DFT results

Measurements on Ag3AsO4 (P-43n) at ambient pressure find a volume of 14.31 Å³/atom (diffraction). PBEsol predicts that cubic Ag$_{3}$AsO$_{4}$ (space group P$\bar{4}$3n, No. 218) (P = 2 GPa) has a volume of 13.8 Å³ per atom. PBEsol gives tetragonal Mn$_{3}$Fe$_{3}$Co$_{2}$Pt$_{2}$ (space group P4mm, No. 99) (in the unit cell of Mn$_{3}$Fe$_{3}$Co$_{2}$Ni$_{2}$) (remark: doubtful) a density of states within about 0.2 eV of the Fermi level of 1.271 states/eV per atom, a spin polarisation near the Fermi level of 17.86 % and a largest spin moment on one atom of 2.053 μB. PBEsol+D3 gives cubic Au$_{2}$CuGa (space group Fm$\bar{3}$m, No. 225) a density of states within about 0.2 eV of the Fermi level of 0.284 states/eV per atom and a mean Fermi velocity of 11.94 10⁵ m/s. As measured, unstrained Mn3Pt (cubic, Pm-3m) has an ordered moment of 3 μB (for Mn, 77 K). mBEEF gives tetragonal Mn$_{3}$Pt (space group P$\bar{4}$m2, No. 115) (under uniaxial strain of +1.6% in the [100] direction) a density of states within about 0.4 eV of the Fermi level of 0.606 states/eV per atom and a largest spin moment on one atom of 3.603 μB. mBEEF predicts that orthorhombic HfCoSi (space group Pnma, No. 62) has a density of states within about 0.4 eV of the Fermi level of 0.645 states/eV per atom. r2SCAN+D3(BJ) predicts that W2TiS5Te (space group Cm) has an energy of formation of -0.95 eV per atom. HSEsol predicts that trigonal Ag$_{3}$AlGa$_{2}$S$_{6}$ (space group P31m, No. 157) (P31m ordering, 33% unlike pairs) (remark: doubtful: it includes the strain energy of another functional's geometry) has an energy relative to the P31m order with 67% unlike pairs of -0.383 meV/atom. r2SCAN gives tetragonal CaCuAs (space group I4$_{1}$md, No. 109) a volume of 20.2 Å³ per atom. Measurements on unstrained HgS (trigonal, red, P3121) find a density of 8.1 g/cm³ (293 K). Measurements on unstrained HgS (α, cinnabar, P3121) find a = 4.149, c = 9.495 Å. HSE06+D3 predicts that cinnabar (HgS) (+0.75% biaxial strain parallel to (11$\bar{2}$0)) has a lattice constant c of 9.691 Å, a density of 7.512 g/cm³, a mean distance to the nearest neighbour of 2.365 Å, a shortest distance from Hg to its first shell of neighbours of 2.364 Å, a longest distance from Hg to its first shell of neighbours of 2.365 Å and a strain normal to the (11-20) plane of -0.330 %. PBEsol predicts that InGa2Se4 (space group P-42m) (-1.2% biaxial strain in the (100) plane) has a volume of 26.7 Å³ per atom. DD-r2SCANH predicts that CO2 (space group P42/mnm) (at 2 GPa) has a computed band gap of 11.63 eV. TM gives cubic NiRhPdGa (space group F$\bar{4}$3m, No. 216) a density of states within about 0.2 eV of the Fermi level of 0.979 states/eV per atom, a mean Fermi velocity of 1.918 10⁵ m/s, a spin polarisation near the Fermi level of -75.28 % and a largest spin moment on one atom of 0.712 μB. PBEsol predicts that trigonal NbTiCo$_{10}$ (space group P312, No. 149) (P = 1.5 GPa) has a net moment of 0.80 μB per atom. PBEsol predicts that monoclinic Mn$_{3}$Pt$_{5}$ (space group P2/m, No. 10) has a shortest distance from Mn to its first shell of neighbours of 2.641 Å and a longest distance from Mn to its first shell of neighbours of 2.769 Å. PET-MAD-S 1.6 (machine-learned potential) gives orthorhombic ScGaGe (space group Cmcm, No. 63) an energy of formation of -0.57 eV per atom. r2SCAN predicts that rhombohedral HgZn$_{6}$S$_{7}$ (space group R3m, No. 160) has a lattice constant a of 3.850 Å, a lattice constant c of 66.68 Å, a density of 4.756 g/cm³ and a mean distance to the nearest neighbour of 2.342 Å. r2SCAN predicts that PdNi6Ag3Sn2 (space group P-3m1) has a density of states within about 0.4 eV of the Fermi level of 0.746 states/eV per atom. r2SCAN+rVV10 gives trigonal InSnCrCl$_{6}$ (space group P3, No. 143) ([1$\bar{1}$00], [11$\bar{2}$0] shear strain component = +4.5%) a mean distance to the nearest neighbour of 2.466 Å, a shortest distance from Sn to its first shell of neighbours of 2.673 Å and a longest distance from Sn to its first shell of neighbours of 3.196 Å. PET-OMat-S (machine-learned potential) predicts that orthorhombic Al$_{2}$B$_{3}$As$_{3}$Sb$_{2}$ (space group Imm2, No. 44) has a shear modulus (Hill average) of 39.19 GPa, a Young's modulus (Hill average) of 101.3 GPa, a Poisson's ratio (Hill average) of 0.293, a Vickers hardness (empirical estimate) of 5.918 GPa, a longitudinal speed of sound in a polycrystal of 5.329 km/s and a transverse speed of sound in a polycrystal of 2.884 km/s. PBEsol predicts that ScRuSn5 (space group P4/mmm) has an elastic constant C33 of 114.6 GPa, an elastic constant C44 of 25.28 GPa, a Poisson's ratio (Hill average) of 0.363, a longitudinal speed of sound in a polycrystal of 3.882 km/s, a transverse speed of sound in a polycrystal of 1.801 km/s and an elastic Debye temperature of 214.4 K. PBEsol predicts that tetragonal ZnIn$_{2}$SnAs$_{4}$ (space group I$\bar{4}$2m, No. 121) has a shear modulus (Hill average) of 28.69 GPa, a Young's modulus (Hill average) of 73.94 GPa, an elastic constant C11 of 82.80 GPa, an elastic constant C12 of 45.73 GPa, an elastic constant C13 of 45.82 GPa and an elastic constant C33 of 84.65 GPa. r2SCAN+D3(BJ) predicts that C7H5NO5 (space group P-1) has a hole mass (harmonic mean over directions) of 2.906 m_e. r2SCAN predicts that rhombohedral Hf$_{5}$C$_{4}$O (space group R$\bar{3}$m, No. 166) (in the unit cell of Ti$_{5}$C$_{4}$O) has a bulk modulus of 505 GPa. LDA gives orthorhombic RbTlLi$_{2}$Cd$_{2}$Te$_{4}$ (space group C222, No. 21) a mean electron mass of 0.34 electron masses. r2SCAN+D3(BJ) predicts that tetragonal Zr$_{4}$O$_{4}$TeS$_{3}$ (space group I4mm, No. 107) (remark: doubtful) has a mean electron mass of 0.43 electron masses. HSE06 predicts that trigonal BaFeRhO$_{6}$ (space group P312, No. 149) (remark: doubtful) has a net moment of 0.11 μB per atom. PBEsol gives TiMnTe8 (space group P422) a computed band gap of 0.00 eV. r2SCAN gives Ca2HfGeO6 (space group I4/m) (remark: doubtful) a hole mass (harmonic mean over directions) of 1.892 m_e. MACE-MPA-0 (machine-learned potential) gives rhombohedral VMn$_{3}$Te$_{8}$ (space group R$\bar{3}$m, No. 166) (remark: doubtful: it includes the strain energy of another functional's geometry) an energy of formation of -0.27 eV per atom. HSE06 gives RbLi2BrCl2 (space group Immm) (-0.8% uniaxial strain along [010]) a longest distance from Rb to its first shell of neighbours of 3.493 Å. PBEsol+DMFT predicts that tetragonal Ni$_{5}$Pt$_{3}$ (space group I$\bar{4}$m2, No. 119) has a largest lasting moment of a d shell in the paramagnet of 0.333 μB, a largest instantaneous moment of a d shell of 1.060 μB and a mass enhancement of the quasiparticles of 1.891. LDA gives monoclinic GeMoSe$_{3}$Te (space group Pm, No. 6) a volume of 22.5 Å³ per atom.